Computed values

Q: What does r²SCAN+rVV10 give for orthorhombic CuAsSe (No. 36)?
A: The density is 5.69 g/cm³, the energy above competing phases is 69 meV/atom and the cohesive energy is 3.39 eV/atom.
In the lab, CuAsSe (Pbcn) shows a density of 5.5 g/cm³ (single crystal, measured density).

Task: estimate the r²SCAN+rVV10 result for tetragonal Ta3HfTe2 (No. 99).
Answer: volume 22.1 Å³/atom

Q: What does DFT (r2SCAN) give for rhombohedral PbGaLi5 (No. 160)?
A: The net moment is 0.00 μB/atom.

Q: What does DFT (r2SCAN) give for alpha-VAgO3 (No. 15)?
A: The volume is 14.4 Å³/atom.
When it is measured, the volume is 14.08 Å³/atom (diffraction).

Q: What does hybrid DFT (HSE06) give for inverse spinel NiFe2O4 (Imma)?
A: The energy of formation is -1.72 eV/atom.
When NiFe2O4 (trevorite, Fd-3m) is measured, the formation enthalpy is -258.1 kcal/mol.

Q: What does r²SCAN+rVV10 give for Gd4Bi3 (I-43d)?
A: The net moment is 4.43 μB/atom.

Q: What does DFT (r2SCAN) give for cubic BiPtTm (No. 216) (remark: 4f moments left out)?
A: The net moment is 0.00 μB/atom.

Q: What does rev-vdW-DF2 give for orthorhombic AuKTe (No. 63)?
A: The volume is 34.6 Å³/atom.
Measurements on AuKTe (P63/mmc) find a volume of 30.36 Å³/atom (diffraction).